{"compound": "double perovskite NiMnSc2O6", "method": "r2SCAN+U, with HSE06's ε∞", "wavenumber of the highest vibrational mode at the Brillouin zone center with TO–LO splitting [cm⁻¹]": 760, "greatest of the three principal refractive indices": 2.39}
{"compound": "MoRu3", "space_group": "P63/mmc", "method": "DFT (r2SCAN)", "ΔEf [eV per atom]": -0.05}
{"compound": "Hf4SiN2", "space_group": "Cmcm", "method": "DFT (r2SCAN)", "shear modulus [GPa]": 109, "modulus of elasticity [GPa]": 277}
{"compound": "Li2HfN2", "space_group": "No. 164", "method": "hybrid DFT (HSE06)", "calculated Eg^dir [eV]": 3.88, "bandgap calculated with spin–orbit coupling (SOC) [eV]": 2.90, "theoretical density [g/cc]": 7.43, "energy above the lowest-energy combination of other phases [meV atom⁻¹]": -113}
{"compound": "KInBr4", "space_group": "Pnna", "method": "r2SCANh", "calculated band gap Eg [eV]": 4.17}
{"compound": "Ta2Fe3Ga", "space_group": "No. 194", "system": "j: 1.8, double counting: fixed, bands: r2scan, kelvin: 600", "method": "r2SCAN+DMFT at 600 K with J = 1.8 eV and a fixed double counting, paramagnetic, with an assumed rate for phonons", "electrical resistivity ρ of the paramagnetic phase at 600 K from DMFT [μΩ·cm]": 158, "DMFT thermopower in the paramagnetic state at 600 K [μV K⁻¹]": 1}
{"compound": "CaGeO3 wollastonite", "space_group": "P-1", "method": "DFT (r2SCAN)", "shear modulus [GPa]": 41, "modulus of elasticity [GPa]": 107, "experiment": "CaGeO3 (Pnma): shear modulus = 109.5 GPa (ultrasonic interferometry with synchrotron X-rays)"}
{"compound": "ZrMo7", "space_group": "P4/mmm", "system": "(210) surface", "method": "DFT (PBEsol)", "γ_surf [J m-2]": 3.21}
{"compound": "orthorhombic InVO4", "method": "Boltzmann equation in the hybrid HSE06", "off-diagonal share of the lattice thermal conductivity at 300 K in an HSE06 BTE calculation [%]": 2.00, "HSE06 Boltzmann-transport lattice thermal conductivity anisotropy (highest/lowest direction) at 300 K": 1.45, "smallest principal value of the HSE06 BTE lattice thermal conductivity tensor at 300 K [W/mK]": 9.65, "mean ratio of phonon linewidth to phonon frequency at 300 K from the Boltzmann equation with HSE06 force constants [%]": 1.69, "average lattice thermal conductivity at 300 K from the Boltzmann transport equation (HSE06) [W/mK]": 11.34, "isotropically averaged κph for 20 nm grains at 300 K at the HSE06 level [W/mK]": 3.54}
{"compound": "ordered CaSiAs1.5P0.5", "space_group": "No. 5", "method": "r2SCANh", "net spin moment [μ_B/atom]": 0.00}
{"compound": "CuSn2Sb3(01-13) slab", "space_group": "No. 156", "method": "r2SCAN+rVV10", "remark": "perhaps lowered by a distortion", "γ_surf [J m-2]": 0.48}
{"compound": "AgBSeS", "space_group": "No. 9", "method": "DFT (r2SCAN)", "ΔEf [eV per atom]": -0.23}
{"compound": "LaCoN3", "space_group": "C2/m", "method": "AMSET without the carriers' screening of phonons (r2SCAN's bands fitted to HSE06's, with spin-orbit coupling)", "polar optical phonon (POP) fraction of intrinsic electron scattering at 900 K [%]": 96, "best-to-worst-axis S²σ ratio at 900 K from AMSET, at the electron concentration that maximizes the best-axis S²σ": 2.1, "peak n-type thermoelectric power factor S²σ at 900 K along the most favorable axis, from AMSET [μW/(cm K²)]": 16.4, "electrical conductivity at an electron concentration of 10¹⁹ cm⁻³ and 900 K (AMSET) [S/cm]": 6, "μe (n = 10¹⁹ cm⁻³, 900 K, AMSET) [cm²/(V s)]": 4}
{"compound": "PbGa2Te4(011) slab", "space_group": "No. 66", "method": "r2SCAN+rVV10", "VBM depth below vacuum [eV]": 5.81}
{"compound": "α-Mg2V2O7", "space_group": "P21/c", "method": "r2SCAN+U", "bulk elastic modulus [GPa]": 102}
{"compound": "Ca2MgPd2", "space_group": "No. 71", "method": "DFT (PBEsol)", "net spin moment [μ_B/atom]": 0.00}
{"compound": "Nd4O4Se3", "space_group": "Amm2", "method": "HSE06+D3", "remark": "4f levels left out", "calculated band gap Eg [eV]": 2.33, "experiment": "optical gap = 1.9 eV (roughly, at an unstated temperature, by diffuse reflectance)"}
{"compound": "titanite-type CaAlSiO4F", "method": "DFT (r2SCAN)", "r2SCAN-BTE κl ∥ a at 300 K [W/mK]": 8.05, "κph(300 K) parallel to b from the Peierls–Boltzmann equation at the r²SCAN level [W/mK]": 7.07, "c-axis lattice thermal conductivity at 300 K from the Boltzmann transport equation with r2SCAN [W/mK]": 5.86, "MFP below which phonons contribute 50% of κ_lat at 300 K (r²SCAN, BTE) [nm]": 17.0, "isotopically pure average lattice thermal conductivity at 300 K (r2SCAN, BTE) [W/mK]": 7.41, "relative weight of four-phonon processes in the scattering of heat-conducting phonons at 300 K (r2SCAN Boltzmann transport) [%]": 8.9}
{"compound": "Na2SiS3(100) slab", "space_group": "No. 36", "method": "r2SCAN+rVV10", "γ_surf [J m-2]": 0.29}
{"compound": "half-Heusler MgPdSb", "space_group": "No. 216", "method": "Ziman's formula (on r2SCAN's electron-phonon coupling, with PBEsol's spin-orbit correction)", "phonon-limited TCR at 300 K (r2SCAN, including any SOC correction) [% per K]": 0.355}
{"compound": "NdP3O9", "space_group": "No. 20", "method": "BSE on r2SCAN", "X-ray linear dichroism (XLD) at the oxygen K edge [Mb]": 3.56, "redshift of the first oxygen K-edge peak from the conduction band onset by the Bethe-Salpeter equation [eV]": 0.5}
{"compound": "Sc3Sn7", "space_group": "Cmmm", "method": "DFT (r2SCAN)", "mean atomic volume [A^3/atom]": 23.9}
{"compound": "V5InC2", "space_group": "No. 71", "method": "DFT (r2SCAN)", "bulk elastic modulus [GPa]": 213}
{"compound": "CaNi3", "space_group": "No. 166", "method": "DFT (r2SCAN)", "mean atomic volume [A^3/atom]": 14.2}
{"compound": "Ni3Sn-type MoRh3(0001) slab", "method": "DFT (r2SCAN)", "electron work function [eV]": 5.19}
{"compound": "UWO5", "space_group": "No. 54", "method": "DFT (r2SCAN)", "bulk elastic modulus [GPa]": 143}
{"compound": "GdPdSi3", "space_group": "I4mm", "method": "r2SCAN+rVV10", "mean atomic volume [A^3/atom]": 17.2}
{"compound": "ordered Mg0.2Hg0.8Te", "space_group": "No. 119", "method": "hybrid DFT (HSE06)", "calculated Eg^dir [eV]": 0.44, "theoretical density [g/cc]": 6.95, "energy above the lowest-energy combination of other phases [meV atom⁻¹]": 5}
{"compound": "Mg2AsN3", "space_group": "No. 36", "method": "r2SCAN's bands fitted to HSE06's (with spin-orbit coupling)", "band gap used in the calculation (HSE06 with spin-orbit coupling) [eV]": 4.10}
{"compound": "Ti2AlGe3", "space_group": "No. 38", "method": "r2SCAN+rVV10, from the optical spectrum", "intraband plasma energy ħω_p [eV]": 3.20}
{"compound": "CrO2", "space_group": "Pnma", "method": "Boltzmann equation in r2SCAN+U", "remark": "without scattering by electrons or spins", "ratio of κph along the most conductive direction to that along the least conductive (300 K, Boltzmann equation, r²SCAN+U)": 2.96, "κ_lat along the lowest-conductivity axis (T = 300 K, BTE, r²SCAN+U) [W/mK]": 13.75, "average κ_lat (r2SCAN+U, 300 K) [W/mK]": 24.04}
{"compound": "CePtZn(110) slab", "space_group": "No. 62", "method": "DFT (r2SCAN)", "γ_surf [J m-2]": 1.18}